Simulation summary

According to EAM (force field), Ag<sub>4</sub>Zr in Immm has a cell volume per atom of 18 Å³ per atom.
According to MACE-MPA-0 (machine-learned potential), GaInSc<sub>4</sub> in Amm2 has a cell volume per atom of 22 Å³ per atom.
According to SevenNet-l3i5 (machine-learned potential), nickel in R-3m has a cell volume per atom of 11 Å³ per atom. In the lab, Ni (Fm-3m) shows a volume of 10.94 Å³/atom (293 K, diffraction).
According to SevenNet-0 (machine-learned potential), AlCoTi in Cmcm has a cell volume per atom of 14 Å³ per atom.
At the DFT-PBEsol level, Sc<sub>2</sub>CSe in R3m shows a cell volume per atom of 21 Å³ per atom.
At the DFT-r2SCAN level, AgCuNi<sub>2</sub>Ti<sub>8</sub> in I4/mmm shows a cell volume per atom of 15 Å³ per atom.
At the mBEEF level, HfNb5B4 in P4/m shows a cell volume per atom of 13 Å³ per atom.
According to DFT-HSE06, Sr2Mg2Zn3CuSi4 in Cm has a cell volume per atom of 20 Å³ per atom.
According to OFR2, SnPbLa<sub>2</sub>O<sub>6</sub> in R3 has a cell volume per atom of 16 Å³ per atom.
According to DFT-r2SCAN, IrKTeSe in C2/m has a cell volume per atom of 25 Å³ per atom.
At the DFT-r2SCAN level, Y3NiTe in P21/m shows a cell volume per atom of 26 Å³ per atom.
At the PET-OMAD-S (machine-learned potential) level, ScYAs in P4/nmm shows a cell volume per atom of 22 Å³ per atom.
According to vdW-DF2, AlZnNiSc in Imm2 has a cell volume per atom of 16 Å³ per atom.
At the DFT-HSE06 level, RuPb2 in P4/mmm shows a cell volume per atom of 24 Å³ per atom.
At the DFT-r2SCAN level, nickel polonide in P6<sub>3</sub>/mmc shows a cell volume per atom of 20 Å³ per atom.
At the DFT-PBEsol level, Ba6MoW3O18 in R3 shows a cell volume per atom of 15 Å³ per atom.
According to DFT-PBEsol, Ni<sub>2</sub>Ru<sub>2</sub>CoRh in Cm (remark: doubtful: it relaxed to a cell whose proportions differ from the given one's by over 8%) has a cell volume per atom of 12 Å³ per atom.
At the r²SCAN+D3(BJ)-ATM level, Ga<sub>4</sub>Rh<sub>5</sub>Ti in P4/mmm shows a cell volume per atom of 14 Å³ per atom.
At the DFT-PBEsol level, Li<sub>2</sub>TeS<sub>3</sub> in P2<sub>1</sub>/c shows a cell volume per atom of 19 Å³ per atom.
At the PET-OMat-S (machine-learned potential) level, CeLi<sub>2</sub>N<sub>2</sub> in P-3m1 shows a cell volume per atom of 12 Å³ per atom.
According to MACE-MPA-0 (machine-learned potential), BeSeO in P213 has a cell volume per atom of 12 Å³ per atom.
According to PET-OMat-S (machine-learned potential), NiLi<sub>2</sub>KO<sub>2</sub> in I4/mmm has a cell volume per atom of 13 Å³ per atom.
According to DFT-r2SCAN, PbInTlHgBr<sub>4</sub> in Cm has a cell volume per atom of 34 Å³ per atom.
At the MS-B86bl level, tetragonal strontium zirconate shows a cell volume per atom of 14 Å³ per atom. Experiment gives SrZrO3 (Pnma) a volume of 13.79 Å³/atom (diffraction).
At the DFT-r2SCAN level, Ni<sub>2</sub>Co<sub>4</sub>Ru in I4mm (remark: doubtful) shows a cell volume per atom of 11 Å³ per atom.
At the DFT-PBEsol level, Au<sub>2</sub>La<sub>3</sub>Si<sub>4</sub> in C2/m shows a cell volume per atom of 22 Å³ per atom.
At the DFT-r2SCAN level, Zn<sub>3</sub>CdS<sub>3</sub>Te in Cm shows a cell volume per atom of 23 Å³ per atom.
At the DFT-r2SCAN level, thallium triiodide in Pnma shows a cell volume per atom of 42 Å³ per atom.
According to DFT-PBEsol, Ba3HfZr2P6 in C2/m has a cell volume per atom of 24 Å³ per atom.
According to rVV10, tin diselenide in R-3m has a cell volume per atom of 28 Å³ per atom. As measured, SnSe2 (P-3m1) has a volume of 25.74 Å³/atom (diffraction).
According to DFT-HSE06, Al<sub>3</sub>NiRh<sub>2</sub> in P2/m has a cell volume per atom of 13 Å³ per atom.
At the SevenNet-0 (machine-learned potential) level, InNi<sub>2</sub>Co<sub>2</sub>Sb in P-6m2 (remark: not the ground state) shows a cell volume per atom of 14 Å³ per atom.